Calculated properties

NiSiSe (space group Pca21) by r2SCAN, of the electrons alone, at long wavelengths → birefringence Δn 0.021, refractive index n 4.884
NaCu2TaSe4 (space group P-42m) by r2SCAN, of the electrons alone, at long wavelengths → birefringence Δn 0.494, refractive index n 2.231
ScOAt (space group Pmmn) by r2SCAN, of the electrons alone → birefringence Δn 0.452, refractive index n 2.278
CsPbClF2 (space group I4mm) by r2SCAN, of the electrons alone, at long wavelengths → birefringence Δn 0.083, refractive index n 1.763
Ba2GeSb4S10 (space group P42/mbc) by r2SCAN, of the electrons alone, at long wavelengths → birefringence Δn 0.076, refractive index n 2.636
KI3Cl2 (space group P21/m) by r2SCAN, of the electrons alone, at long wavelengths → birefringence Δn 0.645, refractive index n 2.002
LiAlI4 (space group Pmn21) by r2SCAN, of the electrons alone, at long wavelengths → birefringence Δn 0.038, refractive index n 1.938
ThBe2C2 (space group P-3m1) by HSE06+D3, of the electrons alone, at long wavelengths → birefringence Δn 0.146, refractive index n 3.737
LiCaBi (space group Pnma) by r2SCAN, of the electrons alone → birefringence Δn 0.063, refractive index n 3.244
KCaBr3 (space group Cmcm) by r2SCAN, of the electrons alone, at long wavelengths → birefringence Δn 0.022, refractive index n 1.714
Rb3GeS3 (space group C2/m) by r2SCAN, of the electrons alone, at long wavelengths → birefringence Δn 0.030, refractive index n 1.898
Cs2TiN2 (space group Ibam) by r2SCAN, of the electrons alone, at long wavelengths → birefringence Δn 0.465, refractive index n 2.218
RbCdSbTe3 (space group Cmc21) by r2SCAN, of the electrons alone → birefringence Δn 1.069, refractive index n 3.253
MgGa2I4 (space group C2/m) by r2SCAN, of the electrons alone, at long wavelengths → birefringence Δn 0.310, refractive index n 2.426
K2Si4O9 (space group P63/m) by r2SCAN, of the electrons alone, at long wavelengths → birefringence Δn 0.010, refractive index n 1.620; vs measured: K2Si4O9 (amorphous): refractive index = 1.495 (at 589 nm)
CsCuTe (space group P63/mmc) by r2SCAN, of the electrons alone, at long wavelengths → birefringence Δn 0.679, refractive index n 2.538
TaO2(ClO2) (space group C2) by r2SCAN, of the electrons alone, at long wavelengths → birefringence Δn 0.266, refractive index n 2.038
Tl4OF2 (space group C2/m) by r2SCAN, of the electrons alone, at long wavelengths → birefringence Δn 0.096, refractive index n 2.592
TaO2F (space group P4/mmm) by HSE06, of the electrons alone, at long wavelengths → birefringence Δn 0.527, refractive index n 1.960
K2SrBe2F8 (space group R-3m) by r2SCAN, of the electrons alone, at long wavelengths → birefringence Δn 0.007, refractive index n 1.429
Cd2P3I (space group C2/c) by r2SCAN, of the electrons alone, at long wavelengths → birefringence Δn 0.021, refractive index n 3.043
SnICl (space group P21/m) by r2SCAN, of the electrons alone, at long wavelengths → birefringence Δn 0.393, refractive index n 2.428
orthorhombic TlF (space group Pbcm) by r2SCAN, of the electrons alone → birefringence Δn 0.055, refractive index n 2.110; vs measured: refractive index = 2.055 (at 589 nm)
PbGeBr2Cl2 (space group P21) by r2SCAN, of the electrons alone, at long wavelengths → birefringence Δn 0.107, refractive index n 2.224
AsTeI (space group C2/m) by r2SCAN, of the electrons alone, at long wavelengths → birefringence Δn 1.428, refractive index n 3.559
KBeF3 (space group Cmc21) by r2SCAN, of the electrons alone, at long wavelengths → birefringence Δn 0.006, refractive index n 1.354
Li2Si4O9 (space group P2) by r2SCAN, of the electrons alone, at long wavelengths → birefringence Δn 0.030, refractive index n 1.457
KSnSb (space group P63mc) by r2SCAN, of the electrons alone, at long wavelengths → birefringence Δn 0.803, refractive index n 3.130
NaInSi2O6 (space group C2/c) by HSE06, of the electrons alone, at long wavelengths → birefringence Δn 0.007, refractive index n 1.666; vs measured: refractive index = 1.693 (at 589 nm, petrographic microscope)
NaAlSe2 (space group I4/mcm) by r2SCAN, of the electrons alone, at long wavelengths → birefringence Δn 0.191, refractive index n 2.254
Mg9Se8I2 (space group P-3m1) by r2SCAN, of the electrons alone, at long wavelengths → birefringence Δn 0.062, refractive index n 2.333
TlAuCl4 (space group C2/c) by r2SCAN, of the electrons alone, at long wavelengths → birefringence Δn 0.418, refractive index n 2.038